Simulation summary

Q: What does HSE06 hybrid DFT give for Fe8Sn [I4/mmm]?
A: The net magnetic moment is 2.45 μB per atom.

Task: estimate the HSE06 hybrid DFT result for a (100) surface slab of RhSiTi (about 12 Å thick, with Nb for the outermost Ti).
Answer: net magnetic moment 0.07 μB per atom

Q: What does rMS-RPBEl give for CoH$_6$LaSr [F-43m]?
A: The net magnetic moment is 0.22 μB per atom.

Task: estimate the r2SCAN meta-GGA result for the C14 Laves phase GdOs$_2$ (10-10) surface (4.6 Å film).
Answer: net magnetic moment 2.63 μB per atom

Task: estimate the HSE03 result for the Cu$_3$FeZr$_4$ (110) surface [P4/mmm] (11.3 Å film).
Answer: net magnetic moment 0.25 μB per atom

Task: estimate the HSE06 hybrid DFT result for the CoPt$_2$ (001) surface [I4$_1$/amd] (17.2 Å film).
Answer: net magnetic moment 0.97 μB per atom

Q: What does DFT (PBEsol) give for NiPt$_2$ [I4$_1$/amd]?
A: The net magnetic moment is 0.40 μB per atom.

Task: estimate the DFT (PBEsol) result for MnNi$_3$Rh$_3$Ta [Amm2].
Answer: net magnetic moment 0.50 μB per atom

Q: What does DFT (PBEsol) give for ScNi5 [P6/mmm]?
A: The net magnetic moment is 0.22 μB per atom.

Q: What does GAM give for the CuFePd$_3$ (001) surface [Cmcm] (5.8 Å film)?
A: The net magnetic moment is 0.86 μB per atom.

Task: estimate the HSE06 hybrid DFT result for the GeMn$_3$ (10-11) surface [P6$_3$/mmc] (12.0 Å film).
Answer: net magnetic moment 2.61 μB per atom

Q: What does vdW-DF-cx give for a (100) surface slab of Al$_2$Ga$_2$Mn$_3$ (about 8 Å thick (on the ordered crystal's own axes), with Sn for the outermost Al)?
A: The net magnetic moment is 1.13 μB per atom.

Task: estimate the HSE06 hybrid DFT result for the (100) surface of CuMnBiSe3 [P21/m] (15.1 Å film) (remark: not the ground state).
Answer: net magnetic moment 0.83 μB per atom

Experimentally, GdGeSc (I4/mmm) has a net moment of 2.37 μB/atom (from the magnetisation at 70 kOe).
Task: estimate the HSE12s result for GdGeSc [I4/mmm].
Answer: net magnetic moment 2.65 μB per atom

Task: estimate the BEEF-vdW result for the (110) surface of Ti2MnFe [Fm-3m] (4.1 Å film) (remark: doubtful).
Answer: net magnetic moment 0.55 μB per atom

Task: estimate the r2SCAN meta-GGA result for Co$_4$HfRu [F-43m].
Answer: net magnetic moment 1.26 μB per atom

Q: What does r2SCAN+SOC give for the CrPd$_4$ (110) surface [I4/m] (4.3 Å film) (remark: not the ground state)?
A: The net magnetic moment is 0.75 μB per atom.

Task: estimate the BEEF-vdW result for MnW2B4 [Immm].
Answer: net magnetic moment 0.27 μB per atom

Q: What does PBEsol+SOC give for copper(II) niobate [P-1] (remark: not the ground state)?
A: The net magnetic moment is 0.11 μB per atom.

Q: What does DFT-LDA give for the AlMnPt$_2$ (110) surface [P4/mmm] (12.1 Å film) (remark: not the ground state)?
A: The net magnetic moment is 1.04 μB per atom.

Task: estimate the r2SCAN meta-GGA result for MnO$_6$Pd$_2$ [P-31m].
Answer: net magnetic moment 0.33 μB per atom

Q: What does r2SCAN meta-GGA give for AlCu$_3$Ti$_2$ [Cmmm]?
A: The net magnetic moment is 0.29 μB per atom.

Q: What does r2SCAN+rVV10 give for the (100) surface of RbCrI3 [C2/m] (20.4 Å film)?
A: The net magnetic moment is 0.80 μB per atom.

Task: estimate the rVV10 result for an ultrathin sheet of PdTe$_6$V$_2$ [C2/m] (1 layer).
Answer: net magnetic moment 0.28 μB per atom